DFT results

## NaMnF3 [P1]
HSE results
energy of formation: -2.88 eV/atom

## orthorhombic BaTiO₃ [#36], compare: structure
GGA-PBE results
volume in PBE: 14.12 Å³ per atom
formation energy in PBE: -3.078 eV per atom
observed: BaTiO3 (P4mm): formation enthalpy -3.4405 eV/atom (298 K); BaTiO3 (R3m): volume 12.84 Å³/atom (diffraction)